First-principles data

Calculations on Sr2TiRuO6 in No. 127 (+2% biaxial strain in the (001) plane) with PBE yield a cell volume per atom of 12.6 Å³/atom. With PBEsol, we obtain for Ga4TeSeS2 in No. 42 (-1.5% uniaxial strain along [001]) a cell volume per atom of 22.3 Å³/atom. Calculations on LiCaTl2 in No. 216 with PBE yield a cell volume per atom of 26.6 Å³/atom. With PBE, we obtain for Ag7CuNi4Sn4 in No. 6 (+1% biaxial strain in the (010) plane) a cell volume per atom of 17.1 Å³/atom. With PBEsol, we obtain for NiO (nickelous oxide) in No. 166 (+1% biaxial strain in the (11-20) plane) a cell volume per atom of 8.8 Å³/atom. In experiments on unstrained NiO (Fm-3m), the volume is 9.08 Å³/atom (diffraction). With GFN1-xTB (tight binding), we obtain for Ga2PAs in P3m1 a cell volume per atom of 23.2 Å³/atom. With SCAN, we obtain for SnSi3C2Ge2 in No. 25 (+3% biaxial strain in the (001) plane) a cell volume per atom of 17.2 Å³/atom. With PBE, we obtain for Mg2Co5NiB2 in No. 127 a cell volume per atom of 10.6 Å³/atom. With PBE, we obtain for cubic disilver oxide a cell volume per atom of 18.8 Å³/atom. Experimentally, it has a volume of 17.98 Å³/atom (diffraction). With PBEsol, we obtain for InGaAl2N4 in No. 111 (+0.5% biaxial strain in the (001) plane) a cell volume per atom of 11.9 Å³/atom. With PET-OMat-S (machine-learned potential), we obtain for Pt3Ni3GeSi2 in I-4m2 (-0.75% biaxial strain in the (001) plane) a cell volume per atom of 14.6 Å³/atom. With LDA, we obtain for MoAg in P4/mmm (+1.2% biaxial strain in the (001) plane) a cell volume per atom of 15.6 Å³/atom. With PBE+D3(BJ), we obtain for PbSiPAs in R3m a cell volume per atom of 27.3 Å³/atom. With r2SCAN, we obtain for ordered Hg0.25Zn0.75Te in No. 156 a cell volume per atom of 30.2 Å³/atom. Calculations on Co3NiGeSi3 in R3 with PBEsol yield a cell volume per atom of 11.0 Å³/atom. With PBE, we obtain for high cristobalite (silicon(IV) oxide) a cell volume per atom of 17.7 Å³/atom. In the lab, it shows a volume of 15.04 Å³/atom (diffraction).